Calculated properties

[DFT-HSE06] α-Pt2Si: average volume per atom = 15 Å³/atom; vs experimental value: volume 15.49 Å³/atom (diffraction)
[HSE12s] AlW2C (space group #194): N(E) within ~0.2 eV of EF = 0.461 states/eV per atom
[optB88-vdW] Hg2CdZnS4 (space group #82): vt (polycrystal) = 1.677 km s⁻¹, θD from the mean sound velocity = 192.3 K
[rev-vdW-DF2] TlPbFCl2 (space group P21/m): formation energy = -1.6 eV atom⁻¹
[WC] ScCs2Cl5 (space group #123): lowest zone-center optical phonon frequency (negative if imaginary) = 42.38 cm-1
[DFT-r2SCAN] Ba3Ti2S6 (space group I4/mmm): calculated band-gap energy = 0.0 eV
[DFT-r2SCAN] Sr4MgO5 (space group I4/mmm) (remark: without LO-TO splitting): highest Γ-point phonon frequency = 625 cm-1
[DFT-HSE06] MgPt2Zn3 (space group P6/mmm): average volume per atom = 16 Å³/atom
[DFT-r2SCAN] V4NbZr3Ge4 (space group #107): N(E) within ~0.4 eV of EF = 0.463 states/eV per atom
[r2SCAN+D3(BJ)] CaMgO2 (space group #166), biaxially strained by -2.4% in the (0001) plane, cell otherwise fixed (remark: without LO-TO splitting): highest Γ-point phonon frequency = 568 cm-1
[mBEEF] AgPd2V (space group #123): formation energy = -0.2 eV atom⁻¹
[vdW-DF-C09] Ti2RhAl3 (space group P3m1): formation energy = -0.3 eV atom⁻¹
[LAK] Ba2LaFeO6 (space group Fm-3m), on the lattice of Ba2ScFeO6: net magnetization = 0.3 μB per atom
[HSE06+D3(BJ)] PtHf4S6Se4 (space group #156) (remark: doubtful: it includes the strain energy of another functional's geometry): formation energy = -1.5 eV atom⁻¹
[DFT-PBEsol] Pt4W (space group #87): N(E) within ~0.4 eV of EF = 0.818 states/eV per atom, highest zone-center phonon frequency of the computed cell = 182.5 cm-1
[r2SCAN+rVV10] PdCo (space group #123): average volume per atom = 13 Å³/atom
[AM05] SnRuCoMn (space group #47): net magnetization = 1.0 μB per atom
[PET-OMat-S (machine-learned potential)] LuY3Ba4O10 (space group #8): average volume per atom = 19 Å³/atom
[DFT-PBEsol] Zn6S2TeSe3 (space group #1), -1.5% uniaxial strain parallel to [001]: low-frequency dielectric constant = 10
[PET-OMat-S (machine-learned potential)] Al2ZnPdSr (space group #107): average volume per atom = 21 Å³/atom
[r2SCAN+rVV10] TiBaAs2O8 (space group #164) (remark: doubtful): electron effective mass = 1.06 m_e
[DFT-HSE06] Si2Te3 (space group #166), lattice parameters set to Ge2Te3 values: N(E) within ~0.2 eV of EF = 0.413 states/eV per atom
[r2SCAN+rVV10] Sn2CuCo (space group #164): ab-plane ρ × λ = 7.428 10⁻¹⁶ Ω m², ρλ along the c-axis = 17.91 10⁻¹⁶ Ω m²
[PET-OMAD-S (machine-learned potential)] ordered ScSb0.5As0.5 (space group #166): GH = 40.74 GPa, polycrystalline Young's modulus (Hill) = 103.9 GPa, C11 = 124.3 GPa, C12 = 41.45 GPa, C13 = 62.75 GPa, C33 = 112.3 GPa